formula	space group	case	expt.	theory	result
ordered ZrPtGa0.5Al0.5	P-6m2	Si substituting for Ga, 1/6 substitution	-	PET-OMat-S (machine-learned potential)	substitution energy 0.0 eV
Zr4CuN2	P21/m	neutral vacancy on the Zr sublattice (3-fold site), periodic cell with 28 atoms	-	DFT-r2SCAN	mean outward shift of the defect site's first shell of neighbours 0.116 Å; largest shift of a host atom 0.153 Å
NiCo2Te4	I41/amd	-	-	DFT-HSE06	density of states within about 0.4 eV of the Fermi level 0.314 states/eV per atom
ordered Zr0.5Ti0.5Te2	P2/m	Sn substituting for Te (next to 1 Ti and 2 Zr), 1/16 substitution	-	HSE06+D3(BJ)	density of states within about 0.4 eV of the Fermi level 0.392 states/eV per atom
Ta8Co	I4/mmm	(110) surface, 20.3 Å film	-	DFT-r2SCAN	calculated band gap 0.0 eV
BaLaNiBiO6	Cm	P substituting for Bi, 1/4 substitution	-	HISS	calculated widest gap near the Fermi level 2.112 eV; calculated gap between filled and empty levels 2.112 eV; net spin moment of the cell 8 μB; largest spin moment on one atom 1.760 μB
SrLaAgSe3 (010)	P21/m	film thickness 8.5 Å	-	mBEEF	electron affinity 3.1 eV
Fe13Co2Pt	P4/mmm	-	-	DFT (LDA)	density of states within about 0.4 eV of the Fermi level 0.925 states/eV per atom; spin polarisation near the Fermi level -4.86 %; largest spin moment on one atom 2.539 μB
ordered Ta2W0.5Mo2.5	P4/mmm	-	-	DFT-PBEsol	density of states within about 0.4 eV of the Fermi level 0.595 states/eV per atom
ordered BaAl0.5Ga1.5O4	P3	-	-	SevenNet-0+D3(BJ) (machine-learned potential)	highest zone-centre vibration of the computed cell 890.8 cm⁻¹
CoPt3	Pmmm	-	-	PET-OMat-S (machine-learned potential)	shear modulus (Hill average) 75.09 GPa; Young's modulus (Hill average) 201.6 GPa; Poisson's ratio (Hill average) 0.343
ordered Cd0.2Zn0.8S0.4Se0.6 (11-20)	R3m	film thickness 7.9 Å	-	DFT (LDA)	ionization potential 5.9 eV
GaB2P2Sb	P3m1	-	-	DFT-r2SCAN	hole mass (harmonic mean over directions) 0.230 m_e
Sc5Cu5O13	P1	-	-	DFT-r2SCAN	lattice constant a 5.740 Å; lattice constant b 5.951 Å; lattice constant c 8.711 Å
ordered TiSi1.25Ge0.75	Cm	-	-	PET-OMat-S (machine-learned potential)	elastic Debye temperature 521.2 K
ilmenite-type MgGeO3	R-3	Co substituting for Mg, 25% Co	undoped MgGeO3 (Pbca): optical gap = 5.68 eV (polycrystal, 295 K, diffuse reflectance)	revM06	calculated widest gap near the Fermi level 7.202 eV; calculated gap between filled and empty levels 7.202 eV; net spin moment of the cell 3 μB; largest spin moment on one atom 2.767 μB